Calculated properties

Experiment gives CsGaS2 (C2/c) a volume of 30.83 Å³/atom (diffraction). With r2SCAN, we obtain for the cesium gallium sulfide CsGaS2 [C2, no. 5] a mean atomic volume of 27.9 Å^3/atom.
Calculations on the lithium beryllium hydride LiBe2H5 [C2221, no. 20] with PBE yield a mean atomic volume of 8.8 Å^3/atom.
Measurements on CaMg2As2 (P-3m1) find a volume of 23.26 Å³/atom (diffraction). With r²SCAN+rVV10, we obtain for CaMg2As2 [P-3m1] a mean atomic volume of 23.0 Å^3/atom.
With r2SCAN, we obtain for NaBrF2 [I-42d] a mean atomic volume of 16.7 Å^3/atom.
Calculations on NbOS [P4/nmm, no. 129] with r²SCAN+rVV10 yield a mean atomic volume of 12.9 Å^3/atom.
With r2SCAN, we obtain for K2Pd2Sn intermetallic [P-3m1, no. 164] a mean atomic volume of 37.2 Å^3/atom.
Experiment gives Ag2SO4 (Fddd) a volume of 13.40 Å³/atom (diffraction). With r2SCAN, we obtain for thenardite-type silver(I) sulfate a mean atomic volume of 13.7 Å^3/atom.
Calculations on the cesium gold antimonide CsAuSb [C2/m, no. 12] with r2SCAN yield a mean atomic volume of 36.2 Å^3/atom.
Experiment gives LiO2 (Pnnm) a volume of 9.61 Å³/atom (diffraction). With r²SCANh, we obtain for marcasite lithium superoxide a mean atomic volume of 9.0 Å^3/atom.
Calculations on the titanium nickel silicide Ti3NiSi3 [C2/m, no. 12] with r2SCAN yield a mean atomic volume of 14.1 Å^3/atom.
Calculations on Ca4Mn2As2Se3 [P-3m1, no. 164] with r²SCAN+rVV10 yield a mean atomic volume of 23.8 Å^3/atom.
With r²SCAN+rVV10, we obtain for BaSrOI2 [Ima2, no. 46] a mean atomic volume of 33.4 Å^3/atom.